| formula | symmetry | case | measured | method | remark | result |
|---|---|---|---|---|---|---|
| GeP3 | R-3m | - | a = 6.989, c = 9.986 Å (SnP3 type, high-pressure phase, hexagonal axes) | GGA-PBEsol | - | D_calc 4.035 g cm⁻³; average distance from each atom to its closest neighbor 2.292 Å; unit cell dimension a 7.043 Å; cell parameter along the c axis 9.516 Å; average distance from the Ge site to its 6 nearest neighbors 2.602 Å |
| B2 PdCu | Pm-3m | -2% uniaxial strain parallel to [110] | - | MEAM (force field) | - | energy relative to the unstrained structure 0.785 meV atom⁻¹; tension-positive uniaxial stress -0.827 GPa |
| MoGeSi | P4/nmm | - | - | r²SCAN | - | lowest zone-centre optic mode frequency (negative when imaginary) 155.0 1/cm |
| α-AlH3 | - | pressurized to 3 GPa | AlH3 (R-3c) at ambient pressure: optical gap 3.72 eV (powder, UV-vis diffuse reflectance absorption edge) | HSE06@PBE | - | theoretical Eg 3.82 eV |
| 1T-SnS2 | - | (0001) in-plane biaxial strain of -2% | unstrained SnS2 (CdI2 type (C6), P-3m1): smallest direct gap 2.88 eV (direct transition, optical absorption) | HSEsol | - | theoretical direct gap Eg,dir 2.675 eV |
| ScAlN2 | P3m1 | (0001)-plane biaxial strain: +2.4%, cell clamped out of plane | - | SevenNet-l3i5 (machine-learned potential) | - | energy relative to the unstrained structure 16.15 meV atom⁻¹; average of the two in-plane principal stresses (tension taken as positive) 8.173 GPa |
| matlockite-type BaFI | P4/nmm | - | - | GGA-PBE | doubtful | hole effective mass (harmonic mean over directions) 0.994 m_e |
| W2AgPt | Pmm2 | keeping the W2IrPt lattice | - | GGA-PBEsol | - | average distance from each atom to its closest neighbor 2.696 Å; average distance from the Ag site to its 12 nearest neighbors 2.762 Å |